Computed values

r2SCAN meta-GGA run on LuNi4GeB (No. 216) finished: volume per atom = 14.1 Å^3/atom
DFT (PBE) run on Sr(IO3)2 (C2/c) finished: volume per atom = 17.9 Å^3/atom; vs experiment: Sr(IO3)2 (P-1): volume 16.06 Å³/atom (296 K, diffraction)
r2SCAN meta-GGA run on ThFeAsN (P4/nmm) finished: volume per atom = 18.1 Å^3/atom
r²SCAN+rVV10 run on Li-Mg-Pd-In compound Li2MgPd3In2 (No. 47), no spin finished: volume per atom = 16.3 Å^3/atom
r2SCAN meta-GGA run on Li4Mn2AgSb3 (Imm2) finished: volume per atom = 20.7 Å^3/atom
r2SCAN meta-GGA run on LaB3O6 (No. 5) finished: volume per atom = 10.2 Å^3/atom; vs experiment: LaB3O6 (C2/c): volume 10.53 Å³/atom (diffraction)
r2SCAN meta-GGA run on MnBe4P (F-43m) finished: volume per atom = 8.3 Å^3/atom
r2SCAN meta-GGA run on TmAgSn (P-62m) finished: volume per atom = 22.8 Å^3/atom
r2SCAN meta-GGA run on lithium osmium boride LiOsB (No. 62), no spin finished: volume per atom = 11.0 Å^3/atom
r²SCAN+rVV10 run on KMoN6 (R-3m) finished: volume per atom = 15.3 Å^3/atom
r2SCAN meta-GGA run on LiPO2F2 (P42mc) finished: volume per atom = 13.4 Å^3/atom
DFT (PBE) run on KMnFeF6 (F-43m) finished: volume per atom = 14.9 Å^3/atom
r²SCAN+D4 run on stibnite-type BiSbSe3 finished: volume per atom = 28.3 Å^3/atom
DFT (PBE) run on nickel aluminum silicide Ni5Al3Si2 (No. 166) finished: volume per atom = 11.6 Å^3/atom
r2SCAN meta-GGA run on Mn2AsP (No. 59) finished: volume per atom = 15.9 Å^3/atom
r²SCAN+rVV10 run on niobium tungsten sulfide NbW3S8 (No. 25) finished: volume per atom = 18.4 Å^3/atom
r2SCAN meta-GGA run on Ca-Mn-Ni compound CaMn2Ni3 (No. 191) finished: volume per atom = 15.1 Å^3/atom
r2SCAN meta-GGA run on K7NbSiSe8 (P-4) finished: volume per atom = 33.6 Å^3/atom
r²SCAN+rVV10 run on La2O2Br (No. 129) finished: volume per atom = 23.3 Å^3/atom
r2SCAN meta-GGA run on BaCo2(PO4)2 (No. 147) finished: volume per atom = 15.3 Å^3/atom; vs experiment: volume 15.01 Å³/atom (diffraction)
r²SCANh run on double perovskite Ba2CdWO6 finished: volume per atom = 14.5 Å^3/atom
r²SCAN+rVV10 run on CsCu4Se4 (P21/m) finished: volume per atom = 25.2 Å^3/atom
r²SCAN+rVV10 run on SrHgSe2 (Pmc21) finished: volume per atom = 28.2 Å^3/atom
r2SCAN meta-GGA run on HfNb3Re4C2 (P4mm) finished: volume per atom = 14.3 Å^3/atom
r²SCAN+rVV10 run on cesium rubidium chloride CsRb4Cl5 (No. 12) finished: volume per atom = 40.1 Å^3/atom
r2SCAN meta-GGA run on C15 GdFe2 (No. 227) finished: volume per atom = 16.8 Å^3/atom
HSE06 hybrid DFT run on yttrium zinc scandium oxide YZnScO4 (No. 160) finished: volume per atom = 13.2 Å^3/atom
r²SCAN+U run on copper chromium fluoride Cu3CrF12 (No. 167) finished: volume per atom = 11.2 Å^3/atom
r²SCAN+U run on thallium chromium fluoride TlCrF4 (No. 127) finished: volume per atom = 14.9 Å^3/atom
HSEsol run on BeB2S4 (No. 7) finished: volume per atom = 13.8 Å^3/atom
r2SCAN meta-GGA run on Na2Br3Cl (No. 166) finished: volume per atom = 29.4 Å^3/atom
r²SCAN+rVV10 run on K2H2S3O11 (No. 5) finished: volume per atom = 15.6 Å^3/atom